When Sn$_4$Cu$_3$ in C2/m, monoclinic (fixed Au$_3$Sn$_4$ cell) is calculated with HSE06, the lowest optical phonon at the zone centre (negative if imaginary) is 39.01 cm⁻¹. We ran PET-OMat-S (machine-learned potential) on Fe$_3$Si in Fm$\bar{3}$m, cubic (-0.8% [001] uniaxial strain) and found that its lowest optical phonon at the zone centre (negative if imaginary) is 250.6 cm⁻¹. We ran rVV10 on SnB$_2$O$_3$H$_2$ in P31m, trigonal and found that its lowest optical phonon at the zone centre (negative if imaginary) is 130.5 cm⁻¹. When ScNaO$_2$ in R$\bar{3}$m, rhombohedral (pressurized to 12 GPa) is calculated with HSE06, the lowest optical phonon at the zone centre (negative if imaginary) is -455.2 cm⁻¹. We ran PBEsol on Hg$_4$CdS$_2$Se$_3$ in R3m, rhombohedral and found that its lowest optical phonon at the zone centre (negative if imaginary) is 17.40 cm⁻¹. When CrRb$_2$F$_4$ in I4/mmm, tetragonal is calculated with PBEsol, the lowest optical phonon at the zone centre (negative if imaginary) is 70.50 cm⁻¹. When CdMgSSe in P6$_3$mc, hexagonal is calculated with BEEF-vdW, the lowest optical phonon at the zone centre (negative if imaginary) is 29.03 cm⁻¹. When SnPbZnMgS$_4$ in P2/m, monoclinic (+2.4% [010] uniaxial strain) is calculated with BEEF-vdW, the lowest optical phonon at the zone centre (negative if imaginary) is -71.96 cm⁻¹. We ran PBEsol on Pt$_2$Rb$_3$KH$_4$ in P$\bar{4}$m2, tetragonal (ε = -2.4% along [100], all other strain components zero) and found that its lowest optical phonon at the zone centre (negative if imaginary) is 32.03 cm⁻¹, its mean electronic relative permittivity is 3.519 and its long-wavelength refractive index (mean over directions) is 1.876. When Zr$_3$Te$_2$Se in R32, rhombohedral is calculated with HSE06, the lowest optical phonon at the zone centre (negative if imaginary) is 116.7 cm⁻¹. We ran r²SCAN on ScSi$_2$ in P6/mmm, hexagonal (fixed YSi$_2$ cell) and found that its lowest optical phonon at the zone centre (negative if imaginary) is 40.48 cm⁻¹. We ran r²SCAN on Sc3Se2S2 in C2/m (+3% biaxial strain in the (001) plane, other dimensions held) and found that its lowest optical phonon at the zone centre (negative if imaginary) is 99.47 cm⁻¹. We ran r²SCAN on kesterite SnZnCu$_2$Se$_4$ in I$\bar{4}$, tetragonal ((001)-plane biaxial strain: -2%) and found that its lowest optical phonon at the zone centre (negative if imaginary) is 60.62 cm⁻¹, its mean lattice thermal conductivity at 300 K is 7.873 W/(m K), its lattice thermal conductivity across the c axis at 300 K is 7.785 W/(m K), its lattice thermal conductivity along the c axis at 300 K is 8.050 W/(m K) and its mean lattice thermal conductivity at 300 K with a single isotope of each element is 7.963 W/(m K). Experiment gives SnZnCu2Se4 (I-4) a thermal conductivity of 3.75 W/(m K) (at slightly above 300 K, on a pressed powder). Experiment gives unstrained SnZnCu2Se4 (I-4) a thermal conductivity of 3.2 W/(m K). We ran PET-OMat-S (machine-learned potential) on Y$_2$TeSeH$_2$ in P$\bar{6}$m2, hexagonal and found that its lowest optical phonon at the zone centre (negative if imaginary) is 117.3 cm⁻¹. When InAl3P2Sb2 in C2 (on the lattice of InGa3P2Sb2) is calculated with r²SCAN, the lowest optical phonon at the zone centre (negative if imaginary) is 74.49 cm⁻¹. We ran PBEsol on Al$_3$InP$_3$As in Amm2, orthorhombic (pressurized to 2 GPa) and found that its lowest optical phonon at the zone centre (negative if imaginary) is 44.38 cm⁻¹, its mean lattice thermal conductivity at 300 K is 23.05 W/(m K) and its mean lattice thermal conductivity at 300 K with a single isotope of each element is 23.08 W/(m K). We ran MACE-MPA-0 (machine-learned potential) on IrCu3 in P63/mmc and found that its lowest optical phonon at the zone centre (negative if imaginary) is 62.57 cm⁻¹. We ran r²SCAN on Ca$_4$SeTe$_3$ in R3m, rhombohedral and found that its lowest optical phonon at the zone centre (negative if imaginary) is 16.87 cm⁻¹. We ran PBEsol on ScKS$_2$ in R$\bar{3}$m, rhombohedral and found that its lowest optical phonon at the zone centre (negative if imaginary) is 117.6 cm⁻¹, its mean electronic relative permittivity is 5.836, its long-wavelength refractive index (mean over directions) is 2.416 and its birefringence (extraordinary less ordinary index) is -0.435. We ran PET-OMat-S (machine-learned potential) on AlIn$_3$N$_3$Sb in Cm, monoclinic and found that its lowest optical phonon at the zone centre (negative if imaginary) is 69.26 cm⁻¹. When Sn$_2$Mn$_2$Sr in I4/mmm, tetragonal is calculated with PET-OMat-S (machine-learned potential), the lowest optical phonon at the zone centre (negative if imaginary) is 40.16 cm⁻¹. We ran PBEsol on Ga$_2$PdRu in P4/mmm, tetragonal and found that its lowest optical phonon at the zone centre (negative if imaginary) is 117.5 cm⁻¹. We ran r²SCAN on phi-In$_2$Ag (ε$_{biax}$ = -4.5% in the (110) plane, all other strains zero) and found that its lowest optical phonon at the zone centre (negative if imaginary) is 51.26 cm⁻¹. When TiNbMoCu in F-43m (-0.5% biaxial strain in the (001) plane) is calculated with PBEsol, the lowest optical phonon at the zone centre (negative if imaginary) is 171.1 cm⁻¹.